{"compound": "HfGe", "space_group": "Fm-3m", "method": "RPA@r²SCAN", "formation energy [eV atom⁻¹]": -0.57}
{"compound": "Li2BF5", "space_group": "I4_1/amd", "method": "evGW0@r²SCAN", "theoretical bandgap [eV]": 13.07}
{"compound": "PbSrLi2As2", "space_group": "P-3m1", "system": "in the Li2SrPbSb2 lattice", "method": "r2SCAN meta-GGA", "strong optical absorption onset E_onset at 10 μm⁻¹ [eV]": 1.271, "power reflection coefficient at 589 nm [%]": 58.38, "real part of the complex refractive index at 589 nm": 5.135, "optical extinction coefficient at a wavelength of 589 nm": 3.423, "real part of the complex refractive index at 193 nm": 1.200, "optical extinction coefficient at a wavelength of 193 nm": 1.687}
{"compound": "ThSi2-type YSi2", "space_group": "I4_1/amd", "method": "SCAN+rVV10", "atomic volume [Å3/atom]": 18.9, "lab value": "YSi2 (P6/mmm): volume 17.71 Å³/atom (diffraction)"}
{"compound": "MgHg3SeTe3", "space_group": "Pmm2", "method": "HSE06 hybrid DFT", "theoretical bandgap [eV]": 0.54}
{"compound": "CdCu2SiSe2Te2", "space_group": "Fmm2", "method": "PBEsol0", "theoretical bandgap [eV]": 1.85}
{"compound": "InNaCs2H6", "space_group": "Fm-3m", "system": "at a pressure of 3 GPa", "method": "OFR2", "theoretical minimum direct band gap [eV]": 2.218}
{"compound": "Au4Si", "space_group": "I-42m", "method": "r2SCAN meta-GGA", "lattice parameter a [Å]": 5.705, "lattice constant c [Å]": 5.537, "calculated density [g cm⁻³]": 15.04, "average nearest-neighbour interatomic distance [Å]": 2.493, "distance from silicon to the closest atom in its first coordination shell [Å]": 2.493, "maximum first-shell bond length around silicon [Å]": 2.549}
{"compound": "InSBr", "space_group": "Pmn2_1", "method": "MACE-MPA-0+D3(BJ) (machine-learned potential)", "remark": "without LO-TO splitting", "ω_max(Γ) [1/cm]": 319}
{"compound": "Al3GaP3Sb", "space_group": "Amm2", "method": "HSE06 hybrid DFT", "atomic volume [Å3/atom]": 22.5}
{"compound": "Al3Ni2", "space_group": "P6_3/mmc", "system": "in the Ni2Si3 lattice", "method": "HSE06 hybrid DFT", "theoretical bandgap [eV]": 0.00}
{"compound": "Mo2W2SSe7", "space_group": "P3m1", "method": "rVV10", "theoretical minimum direct band gap [eV]": 0.637}